Calculated properties

| Crystal | Symmetry | System | Theory | Remark | Theoretical E_g [eV] | expt. |
|---|---|---|---|---|---|---|
| GeSi₂O₆ | C2 | - | HSE06@PBE | - | 6.5 | - |
| AgCuZn₂ | P4/mmm | - | WC | - | 0.0 | - |
| LuScIn2N4 | Cm | - | LAK | - | 1.9 | - |
| PbTiO₂S | P4mm | - | GW (G0W0@PBE) | - | 2.4 | - |
| Pt₂Ru₂GeSi₃ | Pm | (001) in-plane biaxial strain of -1.5% | PBE | - | 0.0 | - |
| CdCl₂ | R3̄m | - | r2SCAN+rVV10 | - | 4.1 | band gap = 6.4 eV (single crystal, near-normal-incidence reflectance) |
| ordered Ta₀.₂₅Nb₀.₇₅Bi | Pmm2 | -2% uniaxial strain parallel to [001] | PBE | - | 0.0 | - |
| AlHf2NbO8 | Cmm2 | on the lattice of VHf2NbO8 | PBE | - | 2.4 | - |
| ordered Si₀.₅Sn₀.₅ | Imm2 | - | r2SCAN | doubtful: the gap is so narrow that the bands may be crossed or inverted | 0.1 | - |
| AlBAs2 | R3m | -1.5% uniaxial strain along [0001] | PBE | - | 0.5 | - |
| CuAu-I ordered Ga₀.₅In₀.₅As | P4̄m2 | (001) in-plane biaxial strain of +1% | r2SCAN | - | 0.2 | Ga0.5In0.5As (alloy, F-43m): band gap = 0.72 eV (polycrystal, 300 K, direct, n = 5e16 to 2.5e18 cm-3, photoconductivity) |
| NaFeF₃ | Cmcm | spins antiparallel between neighbouring (110) planes | PBE0 | - | 4.5 | - |
| wurtzite AlN | P63mc | on the lattice of GaN | HSE06 | - | 4.8 | unstrained AlN (P63mc): band gap = 6.0 eV (direct) |
| AgInCl₄ | C2/m | - | HSE06 | - | 2.7 | - |
| CaCN₂ | R3̄m | +2.4% uniaxial strain parallel to [112̄0] | HSE06@PBE | - | 4.6 | - |
| Pb₂TiSnO₆ | Pmm2 | (001) in-plane biaxial strain of -2.4% | PBEsol | - | 2.0 | - |
| ordered Sn₀.₅Si₀.₅O₂ | Cmmm | - | PBEsol0 | - | 4.8 | - |
| α-NaOH | Cmcm | - | r2SCAN | - | 3.8 | - |
| Ca₂HfZrS₆ | R3 | - | GW (G0W0@PBE) | - | 2.7 | - |
| AuAl | Cmmm | - | PBEsol | - | 0.0 | AuAl (monoclinic B31, P21/m): band gap = 0 eV (metallic, no gap) |
| Pb₆S₃SeTe₂ | C2/m | - | PBE | - | 0.6 | - |
| MgLaInO4 | I4mm | - | LDA | - | 1.5 | - |
| InWO₂ | R3̄m | - | PBEsol | - | 0.0 | - |
| SiO₂ | P6₂22 | - | HSE06@PBE | - | 7.3 | SiO2 (amorphous): band gap = 8.8 eV (photoconductivity threshold taken as the gap) |